TaMoRu3Co3 in P-4m2
functional: SevenNet-0 (machine-learned potential)
volume: 13.4 Å³/atom

InAl2Ga2Sb5 in Cc
functional: HSE06 hybrid DFT
formation energy: -0.25 eV/atom

C2I4O2Pt2 in C2/c, ε_biax = -2.25% in the (001) plane
functional: r2SCAN meta-GGA
remark: doubtful
mean electron effective mass: 2.30 m_e

TiSiO4 in Pmmm
functional: rigid-ion Morse (force field)
shear modulus (Hill average): 128.3 GPa
Young's modulus (Hill average): 331.4 GPa
Poisson's ratio (Hill average): 0.291
longitudinal speed of sound in a polycrystal: 10.28 km/s
transverse speed of sound in a polycrystal: 5.577 km/s
elastic Debye temperature: 878.1 K

ordered SnTe0.25S1.75 in P3m1, ε_biax = +3% in the (0001) plane
functional: rVV10
lowest optical phonon at the zone centre (negative if imaginary): 60.65 cm⁻¹

Nb6FeRu in Pm-3
functional: DFT (PBEsol)
remark: without LO-TO splitting
highest zone-center phonon frequency: 307 cm-1

Cs3RhF6 in Fm-3m
functional: PBEsol+DMFT
theoretical band gap: 3.74 eV

TaMnIrNi in Pmmm
functional: DFT-LDA
net magnetic moment: 0.29 μB/atom

USbTe in P4/nmm
functional: HSE03
theoretical band gap: 0.00 eV
experiment: band gap = 0 eV (a metal, no gap)

Hf3TiTa4Si4 in Amm2, uniaxial strain ε = -2% along [010]
functional: PET-OMat-S (machine-learned potential)
energy relative to the unstrained cell: 7.359 meV/atom
uniaxial stress, positive in tension: -6.879 GPa

V2Co3Ni3 in Pmmm
functional: DFT (PBEsol)
formation energy: -0.21 eV/atom

CsTlCu2Cl4 in I222
functional: PET-MAD-S 1.6+D3(BJ) (machine-learned potential)
shear modulus (Hill average): 5.25 GPa
Young's modulus (Hill average): 14.03 GPa
Poisson's ratio (Hill average): 0.336
longitudinal speed of sound in a polycrystal: 2.216 km/s
transverse speed of sound in a polycrystal: 1.100 km/s
elastic Debye temperature: 119.6 K

Nb3Co2NiSi3 in P3m1, +2% uniaxial strain along [0001]
functional: r2SCAN meta-GGA
density of states within about 0.2 eV of the Fermi level: 0.331 states/eV per atom
energy relative to the unstrained cell: 3.257 meV/atom
uniaxial stress, positive in tension: 3.688 GPa

V8O15 in P-1, +0.75% uniaxial strain along [010]
functional: HSE06 hybrid DFT
net magnetic moment: 0.43 μB/atom

RbCrI3 in C2/m
functional: ωB97X
net magnetic moment: 0.80 μB/atom

Ca3Mg6BiSb2As3 in P31m
functional: PET-MAD-S 1.6 (machine-learned potential)
bulk modulus: 44 GPa